DFT results

compound  symmetry  functional  result  measured
LiMg3  Fm-3m  PBEsol with the coupling to phonons  linear specific heat coefficient 3.77 mJ/(mol K²)  -
Rb2MnCl4  I4/mmm  r2SCAN+rVV10  volume per atom 28.5 Å³/atom  volume = 29.40 Å³/atom (diffraction)
YbNi2P2  I4/mmm  DFT (r2SCAN)  phonon-limited resistivity at 300 K along the most conductive direction (r2SCAN) 7.61 μΩ-cm; r2SCAN electrical resistivity anisotropy ratio (max/min) 1.85; phonon-limited resistivity at 77 K from the Ziman formula (r2SCAN) 1.42 μΩ-cm; phonon-limited (1/ρ)(dρ/dT) at T = 300 K from r2SCAN 0.38 % per K; τ_Drude(300 K) 25.3 fs; plasma energy ħω_p (r2SCAN) 4.20 eV  -
SrHg2Ge2  I4/mmm  DFT (r2SCAN)  volume per atom 24.6 Å³/atom  -